Experiment gives AlN (F-43m) a = 4.38 Å (zincblende). Experiment gives AlN (cph, P63mc) a density of 3.27 g/cm³ (from lattice parameter).
Task: estimate the PBEsol result for zincblende AlN.
Answer: D_calc 3.245 g/cm^3, mean nearest-neighbor separation 1.896 angstrom, a-axis length 4.378 angstrom and average nearest-neighbor distance at the 4-coordinate Al site 1.896 angstrom

Task: estimate the SevenNet-0 (machine-learned potential) result for In2GaAlO6 (R3) (remark: without LO-TO splitting).
Answer: highest-frequency Γ mode without LO–TO splitting 625 cm⁻¹

Task: estimate the PBE+D3(BJ) result for Pt2SnTe6 (P-3m1) (-1% [1-100] uniaxial strain).
Answer: a-axis length 4.062 angstrom, lattice parameter c 16.23 angstrom, D_calc 9.063 g/cm^3, mean nearest-neighbor separation 2.798 angstrom, shortest Sn–neighbor distance in the first coordination shell 2.993 angstrom and first-shell Sn bond distance (max.) 2.993 angstrom

Task: estimate the PBEsol result for Ca3O7Ru2 (I4/mmm).
Answer: D_calc 4.976 g/cm^3, mean nearest-neighbor separation 2.050 angstrom, a-axis length 3.862 angstrom, lattice parameter c 19.44 angstrom and average first-shell bond length around the Ca site 2.652 angstrom

Task: estimate the PET-OMat-S (machine-learned potential) result for AlBiO6Ru2 (R3).
Answer: lowest optical phonon frequency at Γ (imaginary shown as negative) 99.49 cm⁻¹

Q: What does PBEsol give for rocksalt CHf (under biaxial strain of -2% in the (001) plane) (remark: without LO-TO splitting)?
A: The highest-frequency Γ mode without LO–TO splitting is 506 cm⁻¹.

When Ag3PS4 (Pmn21) is measured, the volume is 21.32 Å³/atom (diffraction).
Task: estimate the PBEsol result for Ag3PS4 (Pmn21).
Answer: volume 21 Å3/atom

Task: estimate the SevenNet-0 (machine-learned potential) result for Ga2In4LuY (Pmm2).
Answer: E_f -0.4 eV atom⁻¹

Q: What does r²SCAN give for Sr2NbWO6 (P4/m) (at 8 GPa)?
A: The a-axis length is 5.591 angstrom, the lattice parameter c is 3.974 angstrom, the D_calc is 7.325 g/cm^3 and the mean nearest-neighbor separation is 2.120 angstrom.

Task: estimate the r²SCAN result for Ca2LuNi3O7 (Pmmm).
Answer: magnetic moment per atom 0.3 Bohr magnetons per atom

Q: What does PBEsol give for O5SnW (Pm) (under biaxial strain of +0.5% in the (001) plane)?
A: The calculated bandgap energy is 0.3 eV.

Q: What does PBEsol give for GeHfN4Si (Pm) (remark: doubtful)?
A: The hole effective mass (harmonic mean over directions) is 1.552 m₀.